Computed values

When the barium manganese germanide BaMnGe (P4/nmm, no. 129) is calculated with SevenNet-l3i5 (machine-learned potential) (remark: doubtful: it relaxed to a cell whose proportions differ from the given one's by over 8%), the volume per atom is 29.8 Å3/atom. In the lab, it shows a volume of 26.73 Å³/atom (diffraction).
We ran DFT-PBEsol on MgZnCl4 (Pc) and found that its volume per atom is 26.9 Å3/atom.
When ordered LaPd₂As₁.₅P₀.₅ (Amm2, no. 38) is calculated with SevenNet-0 (machine-learned potential), the volume per atom is 19.5 Å3/atom.
We ran PET-OMAD-S (machine-learned potential) on ordered W₀.₅Mo₀.₅O₂ (Cmmm, no. 65) and found that its volume per atom is 10.9 Å3/atom.
When the molybdenum phosphide MoP₂ (Cmc2₁, no. 36) is calculated with DFT-PBEsol, the volume per atom is 14.4 Å3/atom.
We ran PET-OMAD-S (machine-learned potential) on D022 TiAl3 (I4/mmm) and found that its volume per atom is 15.6 Å3/atom.
We ran PET-OMat-S (machine-learned potential) on L10 FeNi (P4/mmm) and found that its volume per atom is 11.2 Å3/atom. Experiment gives FeNi (P4/mmm) a volume of 11.49 Å³/atom (diffraction).
We ran DFT-PBE on ordered Ba₀.₅Sr₀.₅TiO₃ (Amm2, no. 38) and found that its volume per atom is 12.9 Å3/atom.
When the Sn-Bi compound SnBi (I4̄m2, no. 119) is calculated with PET-OMAD-S (machine-learned potential), the volume per atom is 29.8 Å3/atom.
We ran DFT-PBE on the vanadium cobalt silicide VCoSi (F4̄3m, no. 216) and found that its volume per atom is 13.2 Å3/atom. Experiment gives VCoSi (Pnma) a volume of 12.23 Å³/atom (293 K, diffraction).
We ran PET-OMat-S+D3(BJ) (machine-learned potential) on Bi2S3 (R-3m) and found that its volume per atom is 25.6 Å3/atom. In the lab, Bi2S3 (Pnma) shows a volume of 25.36 Å³/atom (diffraction).
We ran MACE-MPA-0 (machine-learned potential) on ordered Hf₀.₅Zr₀.₅Ge₀.₅Si₀.₅O₄ (I4̄, no. 82) and found that its volume per atom is 10.4 Å3/atom.
We ran SevenNet-0 (machine-learned potential) on In₅N₂P₂As (I4̄m2, no. 119) and found that its volume per atom is 22.5 Å3/atom.
When Zn2SSe (P3m1) is calculated with Stillinger-Weber (force field), the volume per atom is 21.4 Å3/atom.
We ran PET-OMat-S (machine-learned potential) on Sn₂CGe (R3m, no. 160) and found that its volume per atom is 22.8 Å3/atom.
When SrPd2As2 (P4/nmm) is calculated with DFT-PBEsol, the volume per atom is 19.5 Å3/atom.